First-principles data

According to r2SCAN, scheelite-type strontium tungstate has a volume of 14.7 Å³/atom.
According to PBE, ScInNb2O8 (P2) (+3% shear strain between [001] and [010]) has a mean electron mass of 1.86 m_e.
At the MACE-MPA-0 (machine-learned potential) level, Hf4ZrC4O (R3m) (+1.6% uniaxial strain along [1-100]) shows a volume of 12.6 Å³/atom.
At the AM05 level, vacancy-ordered double perovskite Cs2SnCl6 (Fm-3m) shows a volume of 33.8 Å³/atom. In experiments on it, the volume is 30.78 Å³/atom (diffraction).